First-principles data

At the optPBE-vdW level, the intermetallic Mg3RhPt2 (10-10) surface in P-3m1 (11.4 Å film) shows a density of states N(E) averaged over approximately E_F ± 0.2 eV of 0.396 states/eV per atom.
According to r2SCAN meta-GGA, the C2SeTeZr4 (11-20) surface in P-6m2 (8.7 Å film) has a density of states N(E) averaged over approximately E_F ± 0.2 eV of 0.550 states/eV per atom.
According to r2SCAN+rVV10+SOC, the intermetallic Ru2PtGa3 (101) surface in P4/mmm (8.6 Å film) has a density of states N(E) averaged over approximately E_F ± 0.2 eV of 0.523 states/eV per atom.
According to HSE12s, the intermetallic V5MnRu4 (110) surface in P4/mmm (8.3 Å film) has a density of states N(E) averaged over approximately E_F ± 0.2 eV of 0.617 states/eV per atom.
According to r2SCAN meta-GGA, a (010) slab of tantalum vanadium nitride (TaV2N) in C2/m (6.5 Å film) has a density of states N(E) averaged over approximately E_F ± 0.2 eV of 0.716 states/eV per atom.
At the r2SCAN meta-GGA level, the intermetallic MnIr2Co (100) surface in I-4m2 (7.3 Å film) shows a density of states N(E) averaged over approximately E_F ± 0.2 eV of 0.955 states/eV per atom, a spin polarization ratio near the Fermi energy of -12.18 % and a largest local spin magnetic moment μ_spin of 3.974 Bohr magnetons.
At the HSE06 hybrid DFT level, PtNiGe2 in P21/m shows a density of states N(E) averaged over approximately E_F ± 0.2 eV of 0.280 states/eV per atom.
At the DFT-LDA level, the intermetallic Zr2Co2Al (010) surface in Immm (15.6 Å film) shows a density of states N(E) averaged over approximately E_F ± 0.2 eV of 0.876 states/eV per atom.
According to HSE06 hybrid DFT, the (11-20) surface of RhCo in P-3m1 (7.8 Å film) has a density of states N(E) averaged over approximately E_F ± 0.2 eV of 0.402 states/eV per atom, a spin polarization ratio near the Fermi energy of -46.34 % and a largest local spin magnetic moment μ_spin of 2.305 Bohr magnetons.
According to HSE06 hybrid DFT, the (110) surface of Y3PdAg2 in P4/mmm (5.0 Å film) has a density of states N(E) averaged over approximately E_F ± 0.2 eV of 0.729 states/eV per atom.
According to mBEEF, the intermetallic CaZn (110) surface in Pm-3m (20.4 Å film) has a density of states N(E) averaged over approximately E_F ± 0.2 eV of 0.695 states/eV per atom.
At the r2SCAN meta-GGA level, the (110) surface of ScHfRuCo in P4mm (8.9 Å film) shows a density of states N(E) averaged over approximately E_F ± 0.2 eV of 0.636 states/eV per atom, a spin polarization ratio near the Fermi energy of -11.90 % and a largest local spin magnetic moment μ_spin of 1.412 Bohr magnetons.
At the vdW-DF2 level, intermetallic Mg2Ga in P-62m shows a density of states N(E) averaged over approximately E_F ± 0.2 eV of 0.381 states/eV per atom.
At the DFT-LDA level, neodymium nitride (NdN) in Fm-3m shows a density of states N(E) averaged over approximately E_F ± 0.2 eV of 4.803 states/eV per atom, a mean Fermi speed of 0.462 10⁵ m/s, a spin polarization ratio near the Fermi energy of 97.72 % and a largest local spin magnetic moment μ_spin of 2.868 Bohr magnetons. In experiments on it, the ordered moment is 2.69 μB (for Nd, powder neutron diffraction).
At the r2SCAN+SOC level, intermetallic MoRh in P4/mmm shows a density of states N(E) averaged over approximately E_F ± 0.2 eV of 0.499 states/eV per atom and a mean Fermi speed of 7.441 10⁵ m/s.
At the HSE06 hybrid DFT level, a (111) film of intermetallic YbPb3 (about 8 Å thick, with In for the outermost Pb) (remark: doubtful) shows a density of states N(E) averaged over approximately E_F ± 0.2 eV of 0.492 states/eV per atom.